First-principles data

r²SCAN gives InNbO3 (R3m) a volume per atom of 13.7 Å3/atom. LDA (VWN) predicts that B20 RuGe (P213, cubic) (ε = -3% along [001], all other strain components zero) (remark: doubtful: the gap is so narrow that the bands may be crossed or inverted) has a calculated band gap Eg of 0.03 eV. In experiments on unstrained RuGe (B20 cubic, P213), the band gap is 0.15 eV (ceramic, electrical resistivity). r²SCAN gives TiNbRu4Rh2Al4 (C2/m, monoclinic) a density of states N(E) averaged over approximately EF ± 0.4 eV of 0.271 states/eV per atom, a maximum phonon frequency at Γ (simulation cell) of 348.8 cm⁻¹ and a formation energy referenced to the Cmmm phases of TiRu2RhAl2 and NbRu2RhAl2 of -9.678 meV per atom. DFT-LDA gives CsISO2 (Cm, monoclinic) (remark: doubtful: it includes the strain energy of another functional's geometry) a formation energy referenced to the R3m phases of CsIO3 and CsIS3 of 92.27 meV per atom. HSE gives high-pressure clinoenstatite (MgSiO3) (C2/c) (at 4 GPa) a lowest optical phonon frequency at Γ (imaginary shown as negative) of 170.8 cm⁻¹. rev-vdW-DF2 gives Ta3NbRh4In2 (Amm2) (+0.8% biaxial strain in the (010) plane) a calculated band gap Eg of 0.00 eV. MACE-MPA-0 (machine-learned potential) gives GaSiP (R3m, rhombohedral) a volume per atom of 20.7 Å3/atom. GGA-PBEsol gives NaRhS2 (P-3m1, trigonal) (uniaxial strain ε = +1% along [11-20]) (remark: doubtful) a static relative permittivity of 13.9.